DFT (r2SCAN) predicts that lautite (CuAsS) has a D(E) averaged from about 0.4 eV below to about 0.4 eV above E<sub>F</sub> of 0.071 states/eV per atom.
DFT (LDA) gives tetragonal MoTaO<sub>4</sub> (molybdenum tantalum oxide) (P-42<sub>1</sub>m) a D(E) averaged from about 0.4 eV below to about 0.4 eV above E<sub>F</sub> of 0.411 states/eV per atom.
revPBE gives Li-site Pb (Pb<sub>Li</sub>) in cubic ScLiSn intermetallic (F-43m) (substituted fraction x = 1/8) a D(E) averaged from about 0.4 eV below to about 0.4 eV above E<sub>F</sub> of 0.363 states/eV per atom.
DFT-PBE gives Co substituting for Al in WAlN2 (P3m1) (11.1% Co) a D(E) averaged from about 0.4 eV below to about 0.4 eV above E<sub>F</sub> of 0.479 states/eV per atom.
rev-vdW-DF2 gives Si-site In (In<sub>Si</sub>) in fluorite-type CoSi<sub>2</sub> (substituted fraction x = 1/16) a D(E) averaged from about 0.4 eV below to about 0.4 eV above E<sub>F</sub> of 0.394 states/eV per atom.
In experiments on Fe (γ (fcc)), the ordered moment is 0.7 μB (for Fe, precipitates in fcc copper, 1.5-4.6 K, neutron diffraction). DFT (LDA) predicts that cubic Fe (Fm-3m) has a D(E) averaged from about 0.4 eV below to about 0.4 eV above E<sub>F</sub> of 1.622 states/eV per atom and a maximum local spin moment of 0.000 Bohr magnetons.
r2SCAN+SOC predicts that a neutral H interstitial in Ga2PSb (R3m) (28-atom cell) has a D(E) averaged from about 0.4 eV below to about 0.4 eV above E<sub>F</sub> of 0.119 states/eV per atom.
rSCAN gives tetragonal TaMoCo<sub>6</sub> intermetallic (P4/mmm) (remark: doubtful) a D(E) averaged from about 0.4 eV below to about 0.4 eV above E<sub>F</sub> of 0.579 states/eV per atom, a spin polarization ratio near the Fermi energy of -37.20 % and a maximum local spin moment of 0.677 Bohr magnetons.
WC predicts that tetragonal PtIr<sub>2</sub>Au<sub>3</sub> intermetallic (P4mm) has a D(E) averaged from about 0.4 eV below to about 0.4 eV above E<sub>F</sub> of 0.663 states/eV per atom.
DFT-PBE predicts that Co2ZrSi2 (Fmmm) has a D(E) averaged from about 0.4 eV below to about 0.4 eV above E<sub>F</sub> of 0.596 states/eV per atom.
Measurements on YCo4B (P6/mmm) find an ordered moment of 1.6 μB (powder, for Co, neutron diffraction). DFT-PBEsol predicts that hexagonal YCo<sub>4</sub>B (yttrium cobalt boride) (P6/mmm) has a D(E) averaged from about 0.4 eV below to about 0.4 eV above E<sub>F</sub> of 1.145 states/eV per atom, a spin polarization ratio near the Fermi energy of -51.50 % and a maximum local spin moment of 1.533 Bohr magnetons.
optB88-vdW predicts that hexagonal Re<sub>2</sub>C (rhenium carbide) (P6<sub>3</sub>/mmc) has a D(E) averaged from about 0.4 eV below to about 0.4 eV above E<sub>F</sub> of 0.269 states/eV per atom.